Compound & Symmetry & Case & Theory & Remark & Result & observed \\
\hline
ScNbB2 & Pmn21 & - & PBE & - & density of states within about 0.2 eV of the Fermi level 0.592 states/eV per atom & - \\
SeTe$_3$W$_2$ & Pm, #6 & ultrathin sheet, layer count 3 & vdW-DF-cx & doubtful & work function 4.5 eV & - \\
antifluorite GeMg$_2$ & Fm-3m, #225 & neutral Mg vacancy, Ge-rich environment, 24 atoms per supercell & LDA & doubtful: it includes the strain energy of another functional's geometry & defect formation energy 1.3 eV & - \\
HNb(001) & I4/mmm, #139 & 11.8 Å thin film & WC & - & density of states within about 0.2 eV of the Fermi level 0.853 states/eV per atom & - \\
Ca$_2$P(10-11) & R-3m, #166 & 14.2 Å thin film & PBEsol & - & density of states within about 0.2 eV of the Fermi level 0.550 states/eV per atom & - \\
Bi$_2$Br$_5$Cl & - & ultrathin sheet & r²SCAN & doubtful & ionization energy 7.6 eV & - \\
AlGaO$_3$(11-20) & R3c, #161 & 4.9 Å thin film & RPBE & - & electron affinity 4.5 eV & - \\
InGaS2 & R3m & - & LDA & - & theoretical widest gap near the Fermi level 0.734 eV; theoretical gap between filled and empty levels 0.734 eV & - \\
SeTe(110) & P4/mmm, #123 & 17.2 Å thin film & SCAN & doubtful & density of states within about 0.2 eV of the Fermi level 0.595 states/eV per atom & - \\
CGe$_2$Si & P3m1, #156 & - & LDA & - & density of states within about 0.4 eV of the Fermi level 0.187 states/eV per atom & - \\
Te-I(0001) & - & 11.9 Å thin film & r²SCAN & - & work function 5.5 eV & Te (P3121): work function = 4.95 eV \\
CsCl-type AuLu(110) & - & 10.0 Å thin film & r²SCAN & - & theoretical band gap 0.0 eV & bulk AuLu (CsCl type, Pm-3m): band gap = 0 eV (a metal, no gap) \\
B20 NiSi(001) & - & 9.0 Å thin film & PBEsol & - & work function 4.8 eV & NiSi (Pnma): work function = 4.82 eV \\
C$_6$HfNb$_3$Ti$_2$(100) & C2/m, #12 & 6.6 Å thin film & PBEsol & - & theoretical band gap 0.0 eV & - \\
Ni$_3$S$_4$ & I4$_1$/amd, #141 & neutral Ni vacancy (4-fold site), Ni-rich environment, 28 atoms per supercell & r2SCAN+rVV10 & - & defect formation energy 1.5 eV & - \\
CNbTa(11-20) & P3m1, #156 & 7.8 Å thin film & PBE & - & work function 3.5 eV & - \\
FeB-type NiY(010) & - & 8.2 Å thin film & r²SCAN & - & surface energy 1.4 J/m2 & - \\
ZrSe3 & P21/m & sheet, 2 layers & rev-vdW-DF2 & doubtful & density of states within about 0.2 eV of the Fermi level 0.103 states/eV per atom & - \\
Al$_2$As$_2$GaP & Cm, #8 & - & r2SCAN+rVV10 & - & theoretical band gap 1.7 eV & - \\
wurtzite AlN & P6$_3$mc, #186 & C dopant on a N site, sublattice concentration 1/18 & PBEsol & doubtful & net spin moment of the cell 1 μB & - \\
AlB2-type B$_2$Hf & - & biaxially strained by +1.6% in the (0001) plane & PBEsol & - & density of states within about 0.4 eV of the Fermi level 0.089 states/eV per atom & - \\
HgSr & R-3m, #166 & - & revPBE & - & density of states within about 0.4 eV of the Fermi level 0.614 states/eV per atom; Drude plasma energy (mean over directions) 5.148 eV; Drude plasma energy (in the basal plane) 5.161 eV; Drude plasma energy (along c) 5.122 eV; resistivity times mean free path, ρλ (mean over directions) 15.29 10⁻¹⁶ Ω m²; resistivity times mean free path, ρλ (in the basal plane) 15.34 10⁻¹⁶ Ω m² & - \\
As$_2$Ba$_2$Cd(100) & Cmc2$_1$, #36 & 6.8 Å thin film & HSE06@PBE & - & theoretical band gap 1.3 eV & - \\
BaHgO$_2$(11-20) & R-3m, #166 & 6.3 Å thin film & PBE & - & ionization energy 3.9 eV & - \\
GaIn$_3$S$_2$Se$_2$ & P3m1, #156 & Pb dopant on a Ga site, -3% biaxial strain in the (0001) plane, 1/4 doping & LAK & doubtful: it includes the strain energy of another functional's geometry & substitution energy 1.9 eV & - \\
C$_4$Si$_3$Ta & Cm, #8 & neutral C vacancy (site 3 of 4), calculated in a cell of 24 atoms & r²SCAN & - & density of states within about 0.4 eV of the Fermi level 0.260 states/eV per atom & - \\
GeHSn & - & ultrathin sheet, Cl substituted for the outermost H atoms & LDA & doubtful & work function 6.4 eV & - \\
pyrite-type CoSe$_2$(001) & - & 11.7 Å thin film & PBE & doubtful & net moment 0.0 μB/atom & - \\
Al2AsSb & R3m & (11-20) surface, 4.2 Å film & PBEsol & - & electron affinity 3.6 eV & - \\
AlIn$_3$N$_{10}$Sc$_6$ & Pm, #6 & - & PBE & doubtful & mean electron mass 0.59 m_e & - \\
BaHf$_2$O$_6$Sr(100) & I-42m, #121 & 5.8 Å thin film & PBEsol & - & surface energy 1.1 J/m2 & - \\
B$_2$ReTi$_2$ & P4/mbm, #127 & Pb dopant on a Re site, sublattice concentration 1/6 & MACE-MPA-0 (machine-learned potential) & - & substitution energy 3.1 eV & - \\